First-principles data

| Formula | Space group | System | measured | Functional | Remark | Result |
|---|---|---|---|---|---|---|
| SnMoS4 | P-3m1, No. 164 | - | - | r2SCAN+rVV10 | - | density of states within about 0.2 eV of the Fermi energy 0.231 states/eV per atom |
| Ga2Al3P3As2 | Cm, No. 8 | -1.5% biaxial strain in the (100) plane | - | PBE0@PBE | - | computed smallest direct gap 3.084 eV |
| A15 Nb3Al | Pm-3n | +1% biaxial strain in the (110) plane | - | r²SCAN | - | density of states within about 0.2 eV of the Fermi energy 1.303 states/eV per atom; avg. in-plane stress (+ = tension) 0.858 GPa |
| PbZrO3 | P4mm, No. 99 | - | PbZrO3 (Pbam): volume 14.27 Å³/atom (100 K, diffraction) | PET-OMat-S (machine-learned potential) | - | volume per atom 15.0 Å³ per atom |
| MgSnGe2O4 | I4mm, No. 107 | at 1.5 GPa | - | r2SCAN0 | - | computed smallest direct gap 2.936 eV |
| HgCdSSe | Pmm2, No. 25 | - | - | LDA | without LO-TO splitting | highest optical phonon frequency at Γ 260 1/cm |
| Li2SbPO6 | R-3, No. 148 | - | - | GGA-PBEsol | - | computed smallest direct gap 2.390 eV |
| BN | - | sheet, +1.2% uniaxial strain along a shortest lattice vector | - | PET-MAD-S 1.6 (machine-learned potential) | - | lowest optical phonon frequency at Γ (imaginary shown as negative) 700.0 1/cm |
| YSc4InN6 | C2/m, No. 12 | - | - | GW (G0W0@PBE) | - | computed band-gap energy 1.73 eV |
| ScTaBi2Cl2 | P2/m | - | - | PBE+D3(BJ) | - | ρ 8.201 g/cc; mean distance to the closest neighbouring atom 2.661 Å; lattice parameter a 6.456 Å; lattice constant b 3.208 Å; length of lattice vector c 6.989 Å; angle β between the conventional lattice vectors a and c 90.71 deg |
| Ge2Si3C3Sn2 | R3m, No. 160 | +2.4% biaxial strain in the (0001) plane | - | GGA-PBE | - | density of states within about 0.2 eV of the Fermi energy 0.094 states/eV per atom; strain energy 13.29 meV atom⁻¹; avg. in-plane stress (+ = tension) 5.043 GPa |
| ReSnTe4 | P3m1, No. 156 | - | - | LDA | - | density of states within about 0.2 eV of the Fermi energy 0.871 states/eV per atom |
| Ag3CuCl4 | R-3m, No. 166 | - | - | GGA-PBE | - | lowest optical phonon frequency at Γ (imaginary shown as negative) -65.44 1/cm |
| FeCoNi2 | Pmm2, No. 25 | - | - | GGA-PBE | - | volume per atom 11.1 Å³ per atom |
| MgZn2O3 | Cm | -1.6% biaxial strain in the (001) plane | - | rigid-ion Morse (force field) | - | volume per atom 11.6 Å³ per atom |
| ThCr2Si2-type LaCo2P2 | - | - | ordered moment 0.4 μB (tetragonal, for Co) | GGA-PBE | - | density of states within about 0.2 eV of the Fermi energy 0.711 states/eV per atom; spin polarization near the Fermi level 34.74 %; largest local magnetic moment (spin contribution) 0.462 μ_B; free-carrier plasma energy averaged over all directions 3.898 eV; in-plane Drude plasma frequency 3.865 eV; bare c-axis plasma frequency ωp,c 3.964 eV |